{"formula": "MgRh4CoGa2", "sg": "#123", "xc": "LDA (VWN)", "magnetic moment [μB/atom]": 0.38}
{"formula": "Sc2Rh4SnGe", "sg": "#129", "xc": "r2SCAN+rVV10", "cell volume per atom [A^3/atom]": 15.5}
{"formula": "IrRu4Ag", "sg": "P3m1", "xc": "HISS", "cell volume per atom [A^3/atom]": 13.8}
{"formula": "C26H18Se2", "sg": "P-1", "case": "at 2 GPa", "xc": "HSE06+D3", "calculated electronic band gap [eV]": 2.56}
{"formula": "CsAgCdTe2", "sg": "I-4m2", "xc": "SevenNet-0 (machine-learned potential)", "G_VRH [GPa]": 5.54, "E_VRH [GPa]": 14.86, "C11 [GPa]": 29.33, "C12 [GPa]": 7.91, "C13 [GPa]": 11.28, "C33 [GPa]": 21.84}
{"formula": "Co2Ru4Ni6Cu3", "sg": "#12", "case": "uniaxially strained by -2.25% along [010], zero transverse strain", "xc": "DFT-PBEsol", "DOS within ~0.4 eV of EF [states/eV per atom]": 1.190, "spin polarization near EF [%]": -11.34, "highest spin moment of any atom [μB]": 0.862, "strain-induced change in total energy [meV/atom]": 7.856, "uniaxial normal stress (compression negative) [GPa]": -10.04}
{"formula": "MgCdHg2Se4", "sg": "#25", "xc": "PET-OMAD-S (machine-learned potential)", "G_VRH [GPa]": 13.95, "E_VRH [GPa]": 38.25, "ν_VRH": 0.370, "polycrystalline longitudinal sound velocity [km s⁻¹]": 3.269, "aggregate shear-wave velocity VS [km s⁻¹]": 1.483, "elastic Debye temperature θD [K]": 164.1}
{"formula": "Ti2Ag3Al3", "sg": "#47", "xc": "MACE-MPA-0 (machine-learned potential)", "K0 [GPa]": 105}
{"formula": "IrB2 (iridium diboride)", "sg": "#59", "case": "at p = 20 GPa", "xc": "DFT-PBEsol", "cell volume per atom [A^3/atom]": 8.9}
{"formula": "RuNi5Cu4", "sg": "#123", "xc": "PET-OMat-S (machine-learned potential)", "lowest q = 0 optical phonon frequency ν_opt (minus sign if imaginary) [1/cm]": 62.06}
{"formula": "FeCo4Pt", "sg": "#216", "case": "in the unit cell of NbCo4Pt", "xc": "DFT-PBEsol", "C44 [GPa]": 79.03, "highest spin moment of any atom [μB]": 2.922, "ν_VRH": 0.331, "polycrystalline longitudinal sound velocity [km s⁻¹]": 5.070, "aggregate shear-wave velocity VS [km s⁻¹]": 2.548, "elastic Debye temperature θD [K]": 371.0}
{"formula": "ZrW2SeS5", "sg": "#8", "xc": "rev-vdW-DF2", "E_f [eV per atom]": -0.92}
{"formula": "WRuIr2O8", "sg": "#35", "xc": "DFT-PBEsol", "E_f [eV per atom]": -1.24}
{"formula": "GaBiV2O8", "sg": "#2", "xc": "PET-OMAD-S (machine-learned potential)", "K0 [GPa]": 87}
{"formula": "GeSi5", "sg": "#156", "case": "+2.4% axial strain in the [11-20] direction", "xc": "PET-MAD-S 1.6 (machine-learned potential)", "strain-induced change in total energy [meV/atom]": 5.130, "uniaxial normal stress (compression negative) [GPa]": 3.278}
{"formula": "IrCuN4", "sg": "Cmmm", "xc": "vdW-DF", "DOS within ~0.2 eV of EF [states/eV per atom]": 0.715}
{"formula": "C16H14IN3Te2", "sg": "P1", "xc": "PBEsol+D3(BJ)", "calculated direct gap Eg,dir [eV]": 2.132}
{"formula": "Ru3CoPtNi", "sg": "#99", "xc": "DFT-r2SCAN", "magnetic moment [μB/atom]": 0.47}
{"formula": "ScRh5Sb", "sg": "#123", "xc": "PET-MAD-S 1.6 (machine-learned potential)", "G_VRH [GPa]": 58.31, "E_VRH [GPa]": 156.9, "C11 [GPa]": 230.0, "C12 [GPa]": 127.3, "C13 [GPa]": 153.7, "C33 [GPa]": 195.5}
{"formula": "Mo3Ir2Cu3", "sg": "#155", "xc": "DFT-PBEsol", "cell volume per atom [A^3/atom]": 13.8}
{"formula": "AgCuNiSn", "sg": "Pmmm", "case": "on the lattice of AgCuPdSn", "xc": "DFT-r2SCAN", "mean NN distance [Å]": 2.772, "avg. NN distance at the Ni site (12 neighbors) [Å]": 2.849}
{"formula": "C20H10N2", "sg": "#2", "xc": "rVV10", "cell volume per atom [A^3/atom]": 9.9, "experiment": "volume = 10.24 Å³/atom (100 K, diffraction)"}
{"formula": "SrHfO3 (strontium hafnium oxide)", "sg": "#63", "case": "+1% axial strain in the [100] direction", "xc": "DFT-r2SCAN", "cell volume per atom [A^3/atom]": 21.0}
{"formula": "PbAs2S4", "sg": "#166", "xc": "r2SCAN+rVV10", "directionally averaged hole effective mass (harmonic mean) [m₀]": 0.503, "G_VRH [GPa]": 7.88, "E_VRH [GPa]": 22.30, "C11 [GPa]": 72.70, "C12 [GPa]": 71.00}